DFT results

- AuScSSe [R3m]: PBE direction-averaged hole mass mh (harmonic mean) 0.242 mₑ
- Ba2BiTaO6 [Pmm2], +1.5% biaxial strain in the (100) plane: HSE06@PBE calculated energy band gap 3.11 eV; vs experimental value: Ba2BiTaO6 (R-3): band gap = 3.2 eV (film, 40 nm, optical absorption)
- La4Y2O9 [C2/m], at 5 GPa: PBE (remark: doubtful) direction-averaged hole mass mh (harmonic mean) 1.824 mₑ
- lithium formate monohydrate (LiCH3O3), ε_biax = -1.5% in the (001) plane: PBE+D3(BJ) minimum optical phonon frequency ω_min at the Γ point (imaginary modes negative) 51.40 cm⁻¹
- orthorhombic ordered Hf0.75Zr0.25N [Cmmm], same cell size and shape as Hf3TiN4: PBEsol bulk modulus 345 GPa
- cubic ZnAg [Pm-3m], same cell size and shape as HfZn: optB88-vdW near-Fermi-level density of states (DOS, window half-width ≈ 0.2 eV) 0.272 states/eV per atom, average electron speed at the Fermi level 14.30 10⁵ m/s, Hill shear modulus 10.46 GPa, VRH Young's modulus 29.24 GPa, single-crystal elastic constant C11 49.33 GPa, single-crystal elastic constant C12 46.86 GPa; vs experimental value: unstrained ZnAg (Pm-3m): C11 = 101.9 GPa (ultrasonic pulse-echo data of Matsuo 1980)
- WNb2C3 [P-3m1], -1% biaxial strain in the (0001) plane: PBE out-of-plane strain normal to (0001) 0.845 %
- TiRuO3 [Cc]: SevenNet-l3i5 (machine-learned potential) enthalpy of formation -1.89 eV/atom
- orthorhombic titanium orthosilicate (TiSiO4) [Cmmm], ε_biax = -2.25% in the (010) plane: GW (G0W0 from PBE) calculated lowest direct band-gap energy E_dir 2.839 eV
- Li2SnCSiO7 [P21/m]: PBE (remark: doubtful: it includes the strain energy of another functional's geometry) enthalpy of formation -1.90 eV/atom
- monoclinic Mo5HfN6 [C2/m]: PBE near-Fermi-level density of states (DOS, window half-width ≈ 0.4 eV) 0.380 states/eV per atom
- CoFe2 [Fmmm], -1% biaxial strain in the (001) plane: PBEsol net spin moment 2.27 Bohr magnetons per atom